Simulation summary

When La4O [Pm-3m] is calculated with SevenNet-l3i5 (machine-learned potential), the incompressibility is 52 GPa. We ran PBEsol on Rh6Al2B [Fm-3m] and found that its incompressibility is 241 GPa. When Ga3Al2BAs6 [Cm] is calculated with PET-OMAD-S (machine-learned potential), the incompressibility is 72 GPa. We ran WC on zinc-blende MgSe [F-43m] and found that its incompressibility is 48 GPa. As measured, MgSe (Fm-3m) has a bulk modulus of 62.8 GPa (powder, energy-dispersive X-ray diffraction under pressure). We ran PBEsol on Cr3GaC [Cmcm] and found that its incompressibility is 193 GPa. We ran PBEsol on Fe10CoNi [P-1] (remark: doubtful: it relaxed to a cell whose proportions differ from the given one's by over 8%) and found that its incompressibility is 185 GPa. When Ti2HgCl4 [C2/m] is calculated with MACE-MPA-0+D3(BJ) (machine-learned potential), the incompressibility is 15 GPa. When VAu5 [P2/m] is calculated with r²SCAN, the incompressibility is 145 GPa. When Ta4Pt [I4/m] is calculated with EAM (force field), the incompressibility is 189 GPa. When K2LaBiSe4 [P2/m] is calculated with SevenNet-0 (machine-learned potential), the incompressibility is 29 GPa. We ran PET-OMat-S+D3(BJ) (machine-learned potential) on Hf2PtS4Se2 [P3m1] and found that its incompressibility is 43 GPa. We ran r2SCAN+D3(BJ) on Ti2NbTe6 [C2/m] and found that its incompressibility is 31 GPa. When ScInTe3 [Cmc21] is calculated with rVV10, the incompressibility is 27 GPa. We ran r²SCAN on ordered Y3Mg1.5Zn0.5Ga [Cm] and found that its incompressibility is 55 GPa. We ran PBEsol on KTaO3 [Pm-3m] and found that its incompressibility is 202 GPa. When KTaO3 (Pm-3m) is measured, the bulk modulus is 235 GPa (cubic perovskite, adiabatic). When Mn5Co2 [C2/c] is calculated with MEAM (force field), the incompressibility is 156 GPa. When Ba2Sr8Mg [C2/m] is calculated with PET-MAD-S 1.6 (machine-learned potential), the incompressibility is 13 GPa. When Ga4SnSb2Te [Fmm2] is calculated with PBEsol, the incompressibility is 46 GPa. We ran HSE06 on VB [Pnma] and found that its incompressibility is 305 GPa. We ran PBEsol on TaRhNiZn [I-4m2] and found that its incompressibility is 226 GPa. We ran PBEsol on Sc3Co2Pd [P4/mmm] and found that its incompressibility is 102 GPa. When TiCoIr [Imma] is calculated with MACE-MPA-0 (machine-learned potential), the incompressibility is 229 GPa. We ran PBEsol on Sc4HfNi5 [P4/mmm] and found that its incompressibility is 124 GPa. When TaSe2 [R-3m] is calculated with r2SCAN+D3(BJ), the incompressibility is 42 GPa. Measurements on TaSe2 (phase not stated) find a bulk modulus of 44 GPa. When Sc4Cu4Al4In3Sn [Immm] is calculated with MACE-MPA-0 (machine-learned potential), the incompressibility is 79 GPa. We ran EAM (force field) on Co2Pd2Ni [I4mm] and found that its incompressibility is 173 GPa. When Ca4H2F2BrCl3 [Fmm2] is calculated with r2SCAN+D3(BJ), the incompressibility is 45 GPa. We ran PBEsol on MgCd3HgTe5 [Cm] and found that its incompressibility is 40 GPa. When ordered Cs2CaCl2I0.5Br1.5 [Amm2] is calculated with PET-OMAD-S (machine-learned potential), the incompressibility is 17 GPa. We ran PBEsol on Ag3Cu7 [P4mm] and found that its incompressibility is 148 GPa. We ran PET-OMAD-S (machine-learned potential) on RbNbI5Cl [P1] and found that its incompressibility is 9 GPa. We ran PET-OMat-S (machine-learned potential) on Li3TaNb2Co3Al3 [Cc] and found that its incompressibility is 122 GPa.